Calculated properties

DFT-PBEsol predicts that Ba2LaNbO6 [C2/m] has a mean atomic volume of 15.8 A^3/atom. When it is measured, the volume is 15.61 Å³/atom (300 K, diffraction). MACE-MPA-0 (machine-learned potential) predicts that trigonal Mo2Nb4Ru3 [P-3m1] (remark: without LO-TO splitting) has a highest optical phonon frequency at Γ of 235 cm-1. PET-OMAD-S (machine-learned potential) predicts that trigonal C4Sn3Ti [P3m1] has an isotropic shear modulus μ (Hill approximation) of 66.10 GPa, an aggregate Young's modulus Y (VRH) of 170.9 GPa, a C11 of 249.4 GPa, a C12 of 99.00 GPa, a C13 of 72.20 GPa and a C33 of 254.0 GPa. DFT-HSE06 predicts that tetragonal B2Ru2Tb [I4/mmm] (cell parameters taken from TbFe2B2) has a density of electronic states g(E) within roughly 0.2 eV on either side of the Fermi level of 0.783 states/eV per atom, a spin polarisation in the vicinity of the Fermi level of -44.91 % and a largest local spin magnetic moment μ_spin of 6.264 μB.